Calculations on monoclinic ZrO2 (#14) (-1.2% uniaxial strain parallel to [010]) with GW (G₀W₀@HSE06) yield a computed smallest valence-to-conduction band gap at the same k-point of 5.775 eV. When unstrained ZrO2 (monoclinic, P21/c) is measured, the smallest direct gap is 5.3 eV (electron energy loss spectroscopy). Calculations on Cd4S2SeTe (#160) with HSE06 hybrid DFT yield a computed band gap of 0.78 eV. With GGA-PBEsol, we obtain for SrMgZn2Al2 (P-3m1) a ΔH_f of -0.18 eV atom⁻¹. With vdW-DF-cx, we obtain for La2Zn3 (#164) (at the lattice parameters of Sr2Zn3) a near-Fermi-level density of states (DOS, window half-width ≈ 0.2 eV) of 1.079 states/eV per atom.